When the (11-20) surface of CdHgSSe (P3m1) (4.2 Å film) is calculated with HSEsol, the ionization potential is 6.27 eV. When stannite Cu2ZnGeS4 (I-42m) is calculated with HSE12s+SOC, the theoretical width of the largest electronic gap close to EF is 1.984 eV and the theoretical HOMO-LUMO gap is 1.984 eV. In the lab, it shows a band gap of 2.25 eV (stannite, 300 K, direct). When the (001) surface plane of rutile (TiO2) (7.4 Å film) is calculated with r2SCAN+rVV10, the ionization potential is 5.98 eV. In the lab, it shows an ionisation energy of 7.36 eV (single crystal, (001) face, photoelectron spectroscopy). We ran hybrid DFT (HSE06) on a thin (11-20)-oriented layer of BaAg2Al (about 11 Å thick (on the ordered crystal's own axes), with Cu for the outermost Ag) and found that its theoretical energy gap is 0.00 eV. When rhodium on the beryllium site in B3 BeSe (1 in 27) is calculated with hybrid DFT (HSE06), the theoretical HOMO-LUMO gap is 1.461 eV, the net magnetic moment of the simulation cell (spin only) is 3 Bohr magnetons and the maximum spin magnetic moment on a single atom is 1.711 Bohr magnetons. When Sr2AsBr (I41/amd) is calculated with SevenNet-0 (machine-learned potential), the enthalpy of formation is -1.62 eV/atom. We ran r2SCAN+rVV10 on chalcopyrite CdSiAs2 and found that its theoretical width of the largest electronic gap close to EF is 1.068 eV and its theoretical HOMO-LUMO gap is 1.068 eV. In the lab, it shows a band gap of 1.55 eV (chalcopyrite, 298 K, direct). When ordered NbW0.5Mo1.5 (010) (Cmmm) (13.5 Å film) is calculated with r2SCAN+SOC, the surface formation energy is 2.96 J/m2.